Calculated properties

According to LDA, Al6PAs3Sb2 (space group No. 25) has an atomic volume of 24 Å³ per atom.

At the SCAN level, Sn2Si3Ge5 (space group No. 119) shows an atomic volume of 24 Å³ per atom.

At the SCAN level, B20 RhGe (space group No. 198) shows an atomic volume of 15 Å³ per atom. When RhGe (Pnma) is measured, the volume is 15.01 Å³/atom (diffraction).

At the rev-vdW-DF2 level, HfPdSe4 (space group No. 10) ((100) biaxial strain, ε = +3%) shows an atomic volume of 23 Å³ per atom.

According to r2SCAN, RbBiO2 (space group No. 166) has an atomic volume of 19 Å³ per atom.

According to PBEsol, HfTiGe2 (space group No. 38) ((001) biaxial strain, ε = +3%) has an atomic volume of 17 Å³ per atom.

According to Stillinger-Weber (force field), HgZnTe2 (space group P3m1) (+0.5% uniaxial strain along [0001]) has an atomic volume of 31 Å³ per atom.

According to MACE-MPA-0 (machine-learned potential), PbZnSeTe (space group No. 160) has an atomic volume of 34 Å³ per atom.

According to MACE-MPA-0+D3(BJ) (machine-learned potential), ScAlO3 (space group No. 155) has an atomic volume of 10 Å³ per atom. Measurements on ScAlO3 (Pnma) find a volume of 9.30 Å³/atom (diffraction).

At the PW91 level, Fe4N (space group No. 221) (treated as non-magnetic) shows an atomic volume of 10 Å³ per atom. Experiment gives Fe4N (P-43m) a volume of 10.89 Å³/atom (diffraction).

According to LDA, Ni3P (space group No. 221) has an atomic volume of 10 Å³ per atom. Experimentally, Ni3P (I-4) has a volume of 10.98 Å³/atom (diffraction).

According to LDA, ZnSnS2 (space group P4/nmm) (at 2 GPa) has an atomic volume of 21 Å³ per atom.